DFT results

DFT-PBE run on Mg2Si [Fm-3m] finished: atomic volume = 21.4 Å³/atom; vs measured: volume 21.34 Å³/atom (diffraction)
DFT-PBE run on wurtzite ZnO [P63mc], +1.8% shear strain between [0001] and [11-20] finished: average nearest-neighbor distance ⟨dNN⟩ = 2.002 Å, d_min(O–first shell) = 2.002 Å, first-shell O bond distance (max.) = 2.011 Å